When Cd4MnTe5 (I-4, no. 82) is calculated with r2SCAN+rVV10, the heat of formation is -0.52 eV/atom.
We ran DFT-PBE on BaSc2Ac2O7 (I4/mmm) and found that its heat of formation is -3.34 eV/atom.
When Rb2CrCl4 (Cmce) is calculated with r2SCAN+rVV10, the heat of formation is -1.99 eV/atom.
When ScMgNi4 (F-43m) is calculated with DFT-r2SCAN, the heat of formation is -0.38 eV/atom.
We ran DFT-PBE on Hf3Fe4Si4 (Immm, no. 71) and found that its heat of formation is -0.67 eV/atom.
When Cs10Fe2O3Te5 (P-3m1) is calculated with r2SCAN+rVV10, the heat of formation is -1.34 eV/atom.
When K3SbSe3 (R3c, no. 161) is calculated with DFT-r2SCAN, the heat of formation is -1.12 eV/atom.
When Ca2FeN2 (C2/m, no. 12) is calculated with DFT-PBE, the heat of formation is -0.73 eV/atom.
We ran DFT-r2SCAN on ScNi4P2 (P4_2/mnm, no. 136) and found that its heat of formation is -0.86 eV/atom.
We ran DFT-r2SCAN on ZrTaNi2Be2 (P-62m) and found that its heat of formation is -0.28 eV/atom.
When titanium borate (C2/c, no. 15) is calculated with DFT-PBE, the heat of formation is -2.55 eV/atom.
When TaNi2Be (Fm-3m, no. 225) is calculated with r2SCAN+rVV10, the heat of formation is -0.22 eV/atom.
When NiMo2O7 (C2) is calculated with r2SCAN+U, the heat of formation is -1.77 eV/atom.
When Cs2LiAsO4 (Cmc2_1, no. 36) is calculated with DFT-PBE, the heat of formation is -1.76 eV/atom.
When SrPbP2Se6 (P-1, no. 2) is calculated with r2SCAN+rVV10, the heat of formation is -0.78 eV/atom.
We ran PBE+U on NaMnVO4 (Cc, no. 9) and found that its heat of formation is -2.32 eV/atom.
When CaHfF6 (Cmcm, no. 63) is calculated with DFT-r2SCAN, the heat of formation is -4.10 eV/atom.
When Li4BaMgTe4 (I-4m2, no. 119) is calculated with DFT-r2SCAN, the heat of formation is -1.30 eV/atom.
We ran DFT-r2SCAN on ScRhTe (F-43m) and found that its heat of formation is -1.20 eV/atom.
When Li2YGa (Fm-3m, no. 225) is calculated with DFT-PBE, the heat of formation is -0.29 eV/atom.
We ran DFT (LDA) on calcium manganate (Pnma, no. 62) and found that its heat of formation is -2.63 eV/atom. Experimentally, it has a formation enthalpy of -1238 kJ/mol, or -2.566 eV/atom (powder).
When Rb2AgFeBr6 (I4/m, no. 87) is calculated with r2SCAN+rVV10, the heat of formation is -1.19 eV/atom.
When Cs4Mn3Br12 (R-3m, no. 166) is calculated with r2SCAN+U, the heat of formation is -1.50 eV/atom.
When CoPd2S4 (Fd-3m, no. 227) is calculated with DFT-r2SCAN, the heat of formation is -0.35 eV/atom.
We ran DFT-r2SCAN on LiLaTe2 (R-3m, no. 166) and found that its heat of formation is -1.60 eV/atom.
When CsLaSnSe4 (P2_1, no. 4) is calculated with r2SCAN+rVV10, the heat of formation is -1.43 eV/atom.
We ran DFT-r2SCAN on Ba2BeH6 (P3m1, no. 156) and found that its heat of formation is -0.52 eV/atom.
When beta-niobium subcarbide is calculated with DFT-PBE, the heat of formation is -0.51 eV/atom. When Nb2C (β) is measured, the formation enthalpy is -195 kJ/mol (298.15 K).
When RbGaO2 (C2/c, no. 15) is calculated with DFT-r2SCAN, the heat of formation is -1.87 eV/atom.
When Ti7Rh9 (Pm-3m, no. 221) is calculated with DFT-PBE, the heat of formation is -0.67 eV/atom.
We ran DFT-r2SCAN on NaPt3H4 (Pm-3n) and found that its heat of formation is -0.06 eV/atom.
When ScMnBi2 (P-3m1, no. 164) is calculated with DFT-r2SCAN, the heat of formation is -0.39 eV/atom.